Calculations on NaMnNO4 [Pnma] with PBE+U yield a volume of 10.6 Å³/atom.

With PET-MAD-S 1.6 (machine-learned potential), we obtain for rhombohedral Ga2S3 (gallium sesquisulfide) [R-3c] a volume of 18.1 Å³/atom. In the lab, Ga2S3 (Cc) shows a volume of 21.34 Å³/atom (294 K, diffraction).

Calculations on cubic BiTl [Pm-3m] with DFT (r2SCAN) yield a volume of 30.9 Å³/atom.

Calculations on monoclinic Au10CdSn [C2] ((001) in-plane biaxial strain of +1.5%) with DFT-PBE yield a volume of 19.0 Å³/atom.

Calculations on Cs2Sr2Cl3Br3 [P-4m2] with MACE-MPA-0 (machine-learned potential) yield a volume of 40.5 Å³/atom.

Calculations on hexagonal FeInO3 with DFT-PBE yield a volume of 12.2 Å³/atom. When it is measured, the volume is 11.67 Å³/atom (296 K, diffraction).

With GFN1-xTB (tight binding), we obtain for GaAlP2 [R3m] (+3.6% biaxial strain in the (0001) plane) a volume of 23.1 Å³/atom.

With DFT-PBE, we obtain for tetragonal Cu2Rh [I4/mmm] a volume of 12.9 Å³/atom.